| Crystal | Symmetry | System | Method | Cell volume per atom [Å^3/atom] | experimental value |
|---|---|---|---|---|---|
| Ag3PdSc4 | P4/mmm | - | GGA-PBEsol | 18.8 | - |
| AlSc6Sn | P4/mmm | - | r2SCAN-L | 22.1 | - |
| N8Sc3Ti5 | R-3m | uniaxially strained by +1% along [1-100] | MACE-MPA-0 (machine-learned potential) | 10.3 | - |
| half-Heusler AuScSn | F-43m | - | r²SCAN | 22.5 | volume = 22.04 Å³/atom (diffraction) |
| Al5Cu3Pt2 | P4/mmm | - | r²SCAN | 13.6 | - |
| Bi2OSr5Te | P4/mmm | at p = 1.5 GPa | PET-OMat-S (machine-learned potential) | 32.8 | - |
| CrHf2Mn | Fm-3m | - | HSE | 17.2 | - |
| BiInS3Sb2Te3 | Pm | - | rev-vdW-DF2 | 28.7 | - |
| Hf2Pd9Pt3Sc2 | Cm | - | PET-OMat-S (machine-learned potential) | 16.1 | - |
| Ge2IrTa2 | P4/mbm | - | MACE-MPA-0 (machine-learned potential) | 16.2 | - |
| Au3CsK2Sb2 | R-3m | - | r²SCAN | 32.4 | - |
| CuLiO4S | I-4 | - | MACE-MPA-0 (machine-learned potential) | 12.8 | - |
| S5SeV2Zr | Cm | - | r2SCAN+rVV10 | 19.8 | - |
| AgCo4 | I4/m | -1.5% biaxial strain in the (001) plane | PET-OMat-S (machine-learned potential) | 12.1 | - |
| TiMo4Al | C2/m | +0.75% uniaxial strain along [001] | EAM (force field) | 16.2 | - |
| Au4GaY | Cmmm | - | r²SCAN | 19.6 | - |